Computed values

At the PBE0@PBE level, ilmenite-type zinc tin trioxide [R-3] (-1% uniaxial strain along [0001]) shows a calculated E_g^dir of 4.173 eV. In the lab, unstrained ZnSnO3 (R-3) shows an optical gap of 3.7 eV (at an unstated temperature, by optical absorption).
According to DFT (PBEsol), TiNb2Mo4 [R3m] has an atomic volume of 16.4 Å³/atom.
According to r2SCAN meta-GGA, hexagonal HfSi (hafnium monosilicide) [P6_3/mmc] has an atomic volume of 23.7 Å³/atom. Experiment gives HfSi (Pnma) a volume of 16.97 Å³/atom (diffraction).
At the r2SCAN meta-GGA level, cubic NbV4Ni [F-43m] shows an atomic volume of 14.0 Å³/atom.
At the r2SCAN meta-GGA level, VCo3 [P63/mmc] (-3% biaxial strain in the (10-10) plane) shows an electronic density of states near the Fermi level (within about 0.4 eV) of 0.786 states/eV per atom, an E_strained − E_unstrained of 36.38 meV per atom and an average in-plane normal stress (+ tensile, − compressive) of -19.42 GPa.
According to DFT (PBEsol), tetragonal FePt3 [I4/mmm] (-1.5% biaxial strain in the (001) plane) has an electronic density of states near the Fermi level (within about 0.2 eV) of 1.118 states/eV per atom, a mean magnitude of the group velocity on the Fermi surface of 2.872 10⁵ m/s, a degree of spin polarisation around E_F of -13.54 %, a highest spin moment of any atom of 3.049 μ_B, an orbital part of the moment on the most strongly magnetic element of 0.097 μ_B and an E_strained − E_unstrained of 6.403 meV per atom. When FePt3 (Pm-3m) is measured, the ordered moment is 3.3 μB (for Fe, in the phase with alternating ferromagnetic (110) sheets, on a bulk sample).
According to rev-vdW-DF2, orthorhombic SiSeS [Pbcm] (Pbcm order with 67% unlike pairs) has an atomic volume of 26.0 Å³/atom.
At the AM05 level, monoclinic SrMgO4 [C2] (+1% biaxial strain in the (100) plane) shows an electron effective mass of 1.43 m₀.